C6H16B10 (P-1): calculated and measured properties

### Volume
| source | value | notes |
|---|---|---|
| r²SCAN+rVV10 | 8.75 Å³/atom | calculated |
| expt. | 9.52 Å³/atom | 296 K, diffraction |